Simulation summary

compound, symmetry, lab value, functional, result
Fe4CoB2P, I4/mcm, -, r2SCAN, "unscreened free-carrier plasma energy ħω_p 3.70 eV; minimum principal-axis bare plasma energy ħω_p,min 3.40 eV; solar absorptance of an opaque sample 42 %; VLT (10 nm film) 25 %; average interband ε₂ between 800 and 2500 nm 39"
LaY2ScTe4, P2/m, -, r2SCAN+rVV10, unscreened free-carrier plasma energy ħω_p 4.93 eV; lowest-energy plasmon 15.78 eV; −Re(ε)/Im(ε) at a wavelength of 633 nm 0.34; solar absorptance of an opaque sample 48 %; VLT (10 nm film) 75 %; hyperbolic window width 0.00 eV
YAg2Zn9, R-3m, -, r2SCAN, "unscreened free-carrier plasma energy ħω_p 3.78 eV; minimum principal-axis bare plasma energy ħω_p,min 3.53 eV; lowest-energy plasmon 11.69 eV; solar absorptance of an opaque sample 36 %; VLT (10 nm film) 14 %; hyperbolic window width 0.00 eV"
Zr6C5O, C2/m, -, r2SCAN, unscreened free-carrier plasma energy ħω_p 4.81 eV; lowest-energy plasmon 16.15 eV; solar absorptance of an opaque sample 55 %; VLT (10 nm film) 46 %; hyperbolic window width 0.00 eV; average interband ε₂ between 800 and 2500 nm 10
Y3Ni2Ge7, Cmmm, -, r2SCAN, "unscreened free-carrier plasma energy ħω_p 4.03 eV; minimum principal-axis bare plasma energy ħω_p,min 2.84 eV; lowest-energy plasmon 16.18 eV; −Re(ε)/Im(ε) at a wavelength of 633 nm 0.32; solar absorptance of an opaque sample 37 %; VLT (10 nm film) 21 %"
Li, Fm-3m, Li (Im-3m): plasma energy = 6.4 eV (Drude fit to optical data), r2SCAN, unscreened free-carrier plasma energy ħω_p 6.89 eV; lowest-energy plasmon 7.41 eV; interband threshold energy Eib 3.25 eV; −Re(ε)/Im(ε) at a wavelength of 633 nm 17; solar absorptance of an opaque sample 5 %; VLT (10 nm film) 77 %
Hf3Rh2CuGaAl2, Amm2, -, r2SCAN, "unscreened free-carrier plasma energy ħω_p 3.48 eV; minimum principal-axis bare plasma energy ħω_p,min 1.61 eV; lowest-energy plasmon 17.19 eV; solar absorptance of an opaque sample 42 %; VLT (10 nm film) 20 %; hyperbolic window width 0.37 eV"
Sr4Mg3Ga, P4/mmm, -, r2SCAN, "unscreened free-carrier plasma energy ħω_p 3.95 eV; minimum principal-axis bare plasma energy ħω_p,min 3.59 eV; lowest-energy plasmon 9.69 eV; −Re(ε)/Im(ε) at a wavelength of 633 nm 0.42; solar absorptance of an opaque sample 34 %; VLT (10 nm film) 38 %"
La2Mg6Ag, C2/m, -, r2SCAN, "unscreened free-carrier plasma energy ħω_p 2.87 eV; minimum principal-axis bare plasma energy ħω_p,min 2.49 eV; lowest-energy plasmon 10.71 eV; −Re(ε)/Im(ε) at a wavelength of 633 nm 0.49; solar absorptance of an opaque sample 37 %; VLT (10 nm film) 28 %"
BaAu2SnBi, I-4m2, -, r2SCAN+rVV10, "unscreened free-carrier plasma energy ħω_p 4.12 eV; minimum principal-axis bare plasma energy ħω_p,min 3.23 eV; lowest-energy plasmon 11.22 eV; −Re(ε)/Im(ε) at a wavelength of 633 nm 0.65; solar absorptance of an opaque sample 37 %; VLT (10 nm film) 44 %"
Mg5Zn, Cm, -, r2SCAN, "unscreened free-carrier plasma energy ħω_p 6.88 eV; minimum principal-axis bare plasma energy ħω_p,min 6.67 eV; lowest-energy plasmon 11.20 eV; −Re(ε)/Im(ε) at a wavelength of 633 nm 2.8; solar absorptance of an opaque sample 11 %; VLT (10 nm film) 20 %"
Ti2FeRh, P4/mmm, -, r2SCAN, "unscreened free-carrier plasma energy ħω_p 4.90 eV; minimum principal-axis bare plasma energy ħω_p,min 4.82 eV; lowest-energy plasmon 13.19 eV; −Re(ε)/Im(ε) at a wavelength of 633 nm 0.02; solar absorptance of an opaque sample 42 %; VLT (10 nm film) 23 %"
Y6Ag5Zn, Cmmm, -, r2SCAN, "unscreened free-carrier plasma energy ħω_p 3.93 eV; minimum principal-axis bare plasma energy ħω_p,min 3.86 eV; lowest-energy plasmon 11.57 eV; −Re(ε)/Im(ε) at a wavelength of 633 nm 0.40; solar absorptance of an opaque sample 40 %; VLT (10 nm film) 48 %"
CrAl3, I4/mmm, -, r2SCAN, "unscreened free-carrier plasma energy ħω_p 4.32 eV; minimum principal-axis bare plasma energy ħω_p,min 3.14 eV; lowest-energy plasmon 17.17 eV; solar absorptance of an opaque sample 42 %; VLT (10 nm film) 16 %; hyperbolic window width 0.00 eV"
MoRh3Ga2, P4/mmm, -, r2SCAN, "unscreened free-carrier plasma energy ħω_p 4.70 eV; minimum principal-axis bare plasma energy ħω_p,min 4.43 eV; lowest-energy plasmon 14.01 eV; −Re(ε)/Im(ε) at a wavelength of 633 nm 0.05; solar absorptance of an opaque sample 40 %; VLT (10 nm film) 18 %"
Pd6InBi, P4/mmm, -, r2SCAN, "unscreened free-carrier plasma energy ħω_p 2.55 eV; minimum principal-axis bare plasma energy ħω_p,min 2.47 eV; −Re(ε)/Im(ε) at a wavelength of 633 nm 0.18; solar absorptance of an opaque sample 36 %; VLT (10 nm film) 14 %; hyperbolic window width 0.00 eV"
La5BiS4, C2/m, -, r2SCAN+rVV10, "unscreened free-carrier plasma energy ħω_p 3.63 eV; minimum principal-axis bare plasma energy ħω_p,min 3.26 eV; lowest-energy plasmon 11.69 eV; solar absorptance of an opaque sample 53 %; VLT (10 nm film) 64 %; hyperbolic window width 0.00 eV"
CaPd4P2, Cmmm, -, r2SCAN, "unscreened free-carrier plasma energy ħω_p 3.73 eV; minimum principal-axis bare plasma energy ħω_p,min 3.40 eV; lowest-energy plasmon 14.27 eV; −Re(ε)/Im(ε) at a wavelength of 633 nm 0.27; solar absorptance of an opaque sample 39 %; VLT (10 nm film) 31 %"
CaHf3N4, P63/mmc, -, r2SCAN, "unscreened free-carrier plasma energy ħω_p 4.71 eV; minimum principal-axis bare plasma energy ħω_p,min 4.01 eV; lowest-energy plasmon 2.45 eV; photon-energy span of the clear window above the plasmon 0.45 eV; −Re(ε)/Im(ε) at a wavelength of 633 nm 2.3; solar absorptance of an opaque sample 37 %"
KRh2SbP, I4mm, -, r2SCAN, "unscreened free-carrier plasma energy ħω_p 3.21 eV; minimum principal-axis bare plasma energy ħω_p,min 1.11 eV; lowest-energy plasmon 6.13 eV; solar absorptance of an opaque sample 59 %; VLT (10 nm film) 30 %; hyperbolic window width 0.04 eV"
Pd8AlSb2, C2/m, -, r2SCAN, "unscreened free-carrier plasma energy ħω_p 4.47 eV; minimum principal-axis bare plasma energy ħω_p,min 3.67 eV; −Re(ε)/Im(ε) at a wavelength of 633 nm 0.29; solar absorptance of an opaque sample 38 %; VLT (10 nm film) 28 %; hyperbolic window width 0.00 eV"
CaIrZn, C2/m, -, r2SCAN, "unscreened free-carrier plasma energy ħω_p 2.55 eV; minimum principal-axis bare plasma energy ħω_p,min 1.91 eV; lowest-energy plasmon 11.99 eV; solar absorptance of an opaque sample 49 %; VLT (10 nm film) 22 %; hyperbolic window width 0.00 eV"
CmIn, P4/mmm, -, r2SCAN, "unscreened free-carrier plasma energy ħω_p 4.07 eV; minimum principal-axis bare plasma energy ħω_p,min 1.98 eV; lowest-energy plasmon 12.57 eV; −Re(ε)/Im(ε) at a wavelength of 633 nm 0.04; solar absorptance of an opaque sample 43 %; VLT (10 nm film) 23 %"
Ba2Ir2InSn3, Cm, -, r2SCAN, "unscreened free-carrier plasma energy ħω_p 3.57 eV; minimum principal-axis bare plasma energy ħω_p,min 2.78 eV; lowest-energy plasmon 11.84 eV; −Re(ε)/Im(ε) at a wavelength of 633 nm 0.09; solar absorptance of an opaque sample 49 %; VLT (10 nm film) 38 %"